According to DFT (r2SCAN), NaBa2CuO4 (No. 139) has an atomic volume of 16.0 Å3/atom.
According to r2SCAN+U, Co(BF4)F3 (No. 35) has an atomic volume of 14.5 Å3/atom.
According to hybrid DFT (HSE06), ordered Mg0.25Zn0.75Se (No. 215) has an atomic volume of 23.9 Å3/atom.
At the DFT (r2SCAN) level, LaMgAlO4 (No. 107) shows an atomic volume of 11.6 Å3/atom.
At the DFT-PBE level, TiVSi (No. 129) shows an atomic volume of 14.5 Å3/atom.
At the r2SCAN+rVV10 level, GeNb2Te4 (P21/c) shows an atomic volume of 26.6 Å3/atom.
At the r2SCAN+rVV10 level, Sc2OTe2 (No. 139) shows an atomic volume of 25.3 Å3/atom.
According to r2SCANh, Cs2GeIF5 (No. 155) has an atomic volume of 27.5 Å3/atom.
According to DFT (r2SCAN), TmMg5Tl3 (No. 38) has an atomic volume of 23.7 Å3/atom.
At the DFT (r2SCAN) level, UOsAl (No. 63) shows an atomic volume of 17.6 Å3/atom.
According to DFT-PBE, LiCaBi (No. 216) has an atomic volume of 26.7 Å3/atom.
According to DFT-PBE, rock-salt silver chloride has an atomic volume of 22.1 Å3/atom. In experiments on AgCl (Fm-3m), the volume is 21.33 Å³/atom (diffraction).
At the DFT (r2SCAN) level, Sr5IrPbGe (No. 69) shows an atomic volume of 33.5 Å3/atom.
According to DFT (r2SCAN), Ni3S2 (Pc) has an atomic volume of 13.2 Å3/atom. Experimentally, Ni3S2 (R32) has a volume of 13.50 Å³/atom (diffraction).
According to optB86b-vdW, KSbSe3 (No. 2) has an atomic volume of 30.3 Å3/atom.
According to r2SCAN+U, NiCoF6 (No. 15) has an atomic volume of 11.8 Å3/atom.